Calculated properties

CaVO2 in R-3m; HSEsol (remark: not the ground state); V/N: 11 Å^3/atom
tetragonal Ga5P2As2Sb in I-4m2; GFN1-xTB (tight binding); elastic constant C44: 35.69 GPa; isotropic Poisson ratio (VRH): 0.292; Vickers hardness (empirical model): 4.488 GPa; polycrystalline longitudinal elastic wave velocity v_l: 4.653 km/s; transverse elastic wave velocity in the polycrystal: 2.523 km/s; elastic Debye temperature θ_D: 289.5 K
MoNi3 in Pmmm; r2SCAN; V/N: 12 Å^3/atom [experimental value: MoNi3 (Pmmn): volume 11.90 Å³/atom (diffraction)]
monoclinic Pb6SSe3Te2 in C2/m; PBEsol; V/N: 30 Å^3/atom
tetragonal Cd2PbSSeTe in I4mm; PBEsol (remark: without LO-TO splitting); maximum zone-center phonon frequency (no LO-TO splitting): 167 1/cm
tetragonal ScTiZn4Al2 in P4/mmm; HSE06; formation energy from the elements: -0.2 eV per atom
Mg2TiSnO6 in R3; r2SCAN; mean electronic dielectric constant ε_∞: 4.039; directionally averaged long-wavelength refractive index: 2.010; linear birefringence (e-ray index minus o-ray index): -0.187
Ga5Al3P8 in R3m; r2SCAN; electron effective mass m*: 0.40 mₑ
hexagonal WMoCrC3 in P-6; PET-OMat-S (machine-learned potential); elastic constant C44: 239.5 GPa; isotropic Poisson ratio (VRH): 0.215; polycrystalline longitudinal elastic wave velocity v_l: 7.946 km/s; transverse elastic wave velocity in the polycrystal: 4.788 km/s; elastic Debye temperature θ_D: 737.5 K
cubic MgLaRh4 in F-43m; r2SCAN; V/N: 18 Å^3/atom
monoclinic ZnHgBi2As2 in Pm; PBEsol; V/N: 24 Å^3/atom
tetragonal Ba4CaSe5 in I4/mmm; HSE06; computed energy gap: 2.7 eV
orthorhombic Lu2InGe in Amm2; SevenNet-0 (machine-learned potential); formation energy from the elements: -0.6 eV per atom
Sr3VAsO8 in R3m; PET-MAD-S 1.6 (machine-learned potential); arithmetic mean of the Voigt and Reuss shear moduli: 41.38 GPa; VRH Young's modulus: 107.9 GPa; Γ-point frequency of the computational cell's topmost phonon branch: 880.1 1/cm; isotropic Poisson ratio (VRH): 0.304; polycrystalline longitudinal elastic wave velocity v_l: 5.577 km/s; transverse elastic wave velocity in the polycrystal: 2.962 km/s
Sc2PdAg in Fm-3m; PBEsol; elastic constant C44: 41.98 GPa; isotropic Poisson ratio (VRH): 0.353; polycrystalline longitudinal elastic wave velocity v_l: 4.736 km/s; transverse elastic wave velocity in the polycrystal: 2.257 km/s; elastic Debye temperature θ_D: 286.6 K
YScNb2O8 in P2; r2SCAN+D3(BJ); formation energy from the elements: -3.4 eV per atom